Calculated properties

HSE06 hybrid DFT run on coesite (SiO2) (C2/c), -0.8% uniaxial strain along [001] (remark: doubtful: a label or description may not fit the structure that was computed) finished: calculated direct band gap = 7.868 eV; vs measured: unstrained SiO2 (P42/mnm): optical gap = 8.75 eV (single crystal, 290 K, optical absorption threshold)
DFT (PBEsol) run on Cd2As3I (C2/c), +1% biaxial strain in the (010) plane finished: electron effective mass m* = 0.25 m_0
PET-MAD-S 1.6+D3(BJ) (machine-learned potential) run on BaAt2 (P-3m1) finished: G_VRH = 3.32 GPa, aggregate Young's modulus Y (VRH) = 8.82 GPa, stiffness matrix element C11 = 14.40 GPa, stiffness matrix element C12 = 6.75 GPa, stiffness matrix element C13 = 6.43 GPa, stiffness matrix element C33 = 10.48 GPa
rVV10 run on C7H5Cl2NO2 (P-1) finished: heat of formation = -0.27 eV per atom
DFT-LDA run on wurtzite InN (P63mc) finished: mean atomic volume = 15.3 Å3/atom; vs measured: volume = 15.39 Å³/atom (diffraction)
LAK run on Au2C2N2TeSe (P3m1) (remark: doubtful: it includes the strain energy of another functional's geometry) finished: heat of formation = 0.42 eV per atom
DFT (PBEsol) run on Cd5ZnS2Te4 (Cm), +3% biaxial strain in the (001) plane finished: mean atomic volume = 30.8 Å3/atom
PET-OMat-S (machine-learned potential) run on Co3Ni3In2 (R3m) (remark: without LO-TO splitting) finished: highest Γ-point phonon frequency = 237 cm-1
DFT (PBEsol) run on NbAu (Pnma) finished: density of states within about 0.4 eV of the Fermi energy = 0.819 states/eV per atom, G_VRH = 61.41 GPa, aggregate Young's modulus Y (VRH) = 167.0 GPa, Poisson's ratio (Hill) = 0.360, v_L (polycrystal) = 4.491 km s⁻¹, transverse wave speed c_T in a polycrystalline solid = 2.102 km s⁻¹
PET-OMAD-S (machine-learned potential) run on MgHgCdSe3 (P3m1) finished: lowest zone-center optical phonon frequency (negative if imaginary) = 16.39 cm-1
r2SCAN meta-GGA run on ScCr4C4 (I4/m) finished: mean atomic volume = 10.3 Å3/atom
SevenNet-0 (machine-learned potential) run on HfZrTi2O8 (Cm) finished: heat of formation = -3.25 eV per atom